| formula | space group | case | functional | remark | result | observed |
|---|---|---|---|---|---|---|
| Sn4Zn4Te3Se5 | Cmm2 | - | LDA | doubtful: it includes the strain energy of another functional's geometry | formation energy per atom -0.29 eV per atom | - |
| Nb10PdPt | C2/m | - | PET-OMAD-S (machine-learned potential) | without LO-TO splitting | highest-frequency Γ mode without LO–TO splitting 219 1/cm | - |
| Ba2SrP2O8 | R-3m | - | r2SCAN | - | direction-averaged hole mass m_h (harmonic mean) 2.283 m_e | - |
| Ca3SeO6 | R-3 | - | MACE-MPA-0 (machine-learned potential) | - | K_0 114 GPa | - |
| La4Pd3Rh intermetallic | P-1 | - | r2SCAN | - | computed energy band gap 0.00 eV | - |
| LiAgCu4Ga2S8 | Amm2 | -1% biaxial strain in the (010) plane | LDA | - | electronic DOS in a window of about ±0.4 eV centered on the Fermi energy 0.629 states/eV per atom | - |
| Na3PS4 | Pmn21 | - | PBEsol+D3(BJ) | - | computed smallest direct gap 2.888 eV | Na3PS4 (P-421c): band gap 4.05 eV (powder, UV-vis diffuse reflectance) |
| Cd3SbI3 | Pm | - | PBEsol | - | computed smallest direct gap 0.714 eV | - |
| CClSb | I4mm | at 1.5 GPa | HSE06+D3 | - | elastic stiffness constant C44 -3.19 GPa | - |
| Te2O2SeS | Pm | +2% biaxial strain in the (001) plane, other dimensions held | r2SCAN+D3(BJ) | - | computed energy band gap 1.50 eV | - |
| lithium aluminum tantalum oxide LiAl2TaO6 | R-3 | - | HSE06 | - | computed energy band gap 5.95 eV | - |
| RuRh4Ni intermetallic | Amm2 | - | r2SCAN | - | electronic DOS in a window of about ±0.2 eV centered on the Fermi energy 1.326 states/eV per atom; DOS spin polarization near E_F -1.00 %; largest local magnetic moment (spin contribution) 0.621 μ_B | - |
| alpha-NbO2 | - | -0.5% biaxial strain in the (001) plane | optB86b-vdW | - | computed smallest direct gap 0.485 eV | - |
| VWMoMn intermetallic | P42/mmc | +1% uniaxial strain along [001] | r2SCAN | - | a-axis lattice constant 4.269 angstrom; cell length c 6.123 angstrom; ρ_calc 11.48 g/cm^3; avg. NN distance r_NN 2.627 angstrom; minimum first-shell distance around Mn 2.627 angstrom; maximum distance from Mn to its first-shell neighbors 2.627 angstrom | - |
| Fe3Co2Pt6Ni | Amm2 | - | PET-OMat-S (machine-learned potential) | - | K_0 115 GPa | - |
| lithium strontium gold oxide LiSr2AuO4 | P4/mmm | +2% biaxial strain in the (001) plane | HSE06 | - | a-axis lattice constant 5.823 angstrom; cell length c 3.401 angstrom; ρ_calc 6.381 g/cm^3; avg. NN distance r_NN 2.192 angstrom; minimum first-shell distance around Li 2.097 angstrom; maximum distance from Li to its first-shell neighbors 2.097 angstrom | - |
| SrNiPdInSi | Pma2 | - | HSE06 | - | computed energy band gap 0.00 eV | - |
| Rb3NbSe2Te2 | Fmm2 | - | HISS | - | computed smallest direct gap 2.424 eV; direction-averaged hole mass m_h (harmonic mean) 0.968 m_e | - |
| δ-TaNi3 | - | -1.5% biaxial strain in the (001) plane | EAM (force field) | - | E(ε) − E(0) 5.607 meV per atom; mean in-plane stress σ_∥ (positive = tensile) -5.018 GPa | - |
| Na2TlSbO4 | I-42m | - | PBEsol | - | electron band mass 0.89 m_e | - |
| SrZrTeO6 | P312 | - | HSE06 | - | computed energy band gap 4.64 eV | - |
| NbAl6 | C2/m | - | HSE06 | - | electronic DOS in a window of about ±0.2 eV centered on the Fermi energy 0.321 states/eV per atom; VRH shear modulus G 54.75 GPa; isotropic Young's modulus in the Voigt–Reuss–Hill (VRH) scheme 138.8 GPa; polycrystalline Poisson's ratio ν (Hill average) 0.268; longitudinal sound speed in the polycrystalline material 6.875 km/s; isotropic aggregate V_S 3.872 km/s | - |
| TaNbRu3 intermetallic | Cmmm | - | PBEsol | - | formation energy per atom -0.15 eV per atom | - |
| ZrIr2Co | P4/mmm | -3.6% biaxial strain in the (100) plane | HSE06 | - | electronic DOS in a window of about ±0.2 eV centered on the Fermi energy 0.472 states/eV per atom; average Fermi velocity 5.876 10⁵ m/s; E(ε) − E(0) 58.82 meV per atom; mean in-plane stress σ_∥ (positive = tensile) -19.35 GPa | - |
| NiAs-type AlAs | P63/mmc | +2% uniaxial strain along [0001] | GFN1-xTB (tight binding) | doubtful: it relaxed to a cell whose proportions differ from the given one's by over 8% | volume per atom 16.9 Å³ per atom | unstrained AlAs (F-43m): volume 22.67 Å³/atom (diffraction) |
| LaBi2 intermetallic | Cmmm | - | SevenNet-l3i5 (machine-learned potential) | - | volume per atom 32.6 Å³ per atom | - |
| cesium potassium yttrium bromide Cs2KYBr6 | Fm-3m | +2.4% biaxial strain in the (001) plane | HSE06 | - | electron band mass 0.38 m_e | - |
| CdWSe4 | P2/c | on the lattice of MgWSe4 | HSE06 | - | computed energy band gap 0.00 eV | - |
| TaIrNi2 intermetallic | P4/mmm | on the lattice of TaCoNi2 | r2SCAN+rVV10 | - | electronic DOS in a window of about ±0.2 eV centered on the Fermi energy 0.218 states/eV per atom; average Fermi velocity 3.536 10⁵ m/s; largest local magnetic moment (spin contribution) 0.000 μ_B | - |
| W4IrRhAl6 intermetallic | P-3m1 | - | r2SCAN | - | ρ_calc 11.50 g/cm^3; avg. NN distance r_NN 2.535 angstrom; a-axis lattice constant 5.064 angstrom; cell length c 7.750 angstrom; mean bond length between the W site and its 16 nearest neighbours 2.938 angstrom | - |
| In2Cu2BiSb | P-4m2 | - | SCAN | - | computed energy band gap 0.00 eV | - |
| ZrSe2O6 | P-3m1 | -1.5% biaxial strain in the (0001) plane | MACE-MPA-0+D3(BJ) (machine-learned potential) | - | E(ε) − E(0) 4.005 meV per atom; mean in-plane stress σ_∥ (positive = tensile) -2.683 GPa | - |